Formula  Space group  System  measured  Functional  Remark  Result
B1 LiBr  -  -  bulk modulus 23.5 GPa (ultrasonic)  PET-OMAD-S (machine-learned potential)  -  bulk modulus 30 GPa
TaNbC2  P4/mmm  -  -  vdW-DF-cx  -  volume 11.1 Å³ per atom
tetragonal ordered Ge$_{0.5}$Si$_{0.5}$C  P-4m2  -  -  PBEsol on HSE06 bands + SOC  doubtful  electron mobility at 300 K (mean over directions) 1336 cm²/(V s); electron mobility at 300 K (in the basal plane) 1009 cm²/(V s); electron mobility at 300 K (in the strained plane, on average) 1500 cm²/(V s); electron mobility at 300 K (normal to the strained plane) 1009 cm²/(V s); hole mobility at 300 K (mean over directions) 381.1 cm²/(V s); hole mobility at 300 K (in the basal plane) 384.0 cm²/(V s)
VTaSi2  P-6m2  -  -  MACE-MPA-0 (machine-learned potential)  doubtful: the cell is unstable against strain in DFT  elastic constant C11 152.2 GPa; elastic constant C12 183.0 GPa; elastic constant C13 1.66 GPa; elastic constant C33 484.3 GPa; elastic constant C44 15.65 GPa
hexagonal Ti  P6/mmm  -  -  GFN1-xTB (tight binding)  -  energy relative to the hcp structure 153.9 meV/atom
RhTe  P63/mmc  -  -  PBEsol  -  resistivity times mean free path, ρλ (in the basal plane) 11.37 10⁻¹⁶ Ω m²; resistivity times mean free path, ρλ (along c) 7.958 10⁻¹⁶ Ω m²
L12 ScGa$_{3}$  -  -  -  r2SCAN+rVV10  doubtful: it includes the strain energy of another functional's geometry  formation energy -0.54 eV per atom
Ag  -  -  -  LDA  -  density of states within about 0.4 eV of the Fermi level 0.281 states/eV per atom
hexagonal LuPdGe  P6$_{3}$mc  -  -  PBEsol  -  formation energy -0.93 eV per atom
hexagonal NiSe  P63/mmc  -  -  PBEsol  -  resistivity at 300 K 25.6 μΩ cm
Heusler YAu$_{2}$In  Fm-3m  -  -  PBEsol  -  elastic constant C44 39.56 GPa; Poisson's ratio (Hill average) 0.385; longitudinal speed of sound in a polycrystal 3.414 km/s; transverse speed of sound in a polycrystal 1.477 km/s; elastic Debye temperature 181.8 K
Heusler TaRu2Ga  Fm-3m  -  -  PBEsol  -  computed band gap 0.00 eV
fluorite-type AuGa$_{2}$  -  -  resistivity 12.9 μΩ cm (293 K, quoted from Jan and Pearson)  r2SCAN  -  resistivity at 300 K 10.3 μΩ cm
β-cristobalite SiO$_{2}$  I-42d  -  SiO2 (P3221): volume 12.54 Å³/atom (diffraction)  PBEsol  -  volume 15.2 Å³ per atom
alpha-Mg$_{3}$Sb$_{2}$  -  +3% biaxial (0001) strain at constant perpendicular cell length  -  LAK  -  energy relative to the unstrained cell 16.14 meV/atom; mean in-plane stress, positive in tension 3.009 GPa
NbSiC2  P-4m2  -  -  MACE-MPA-0 (machine-learned potential)  -  formation energy 0.14 eV per atom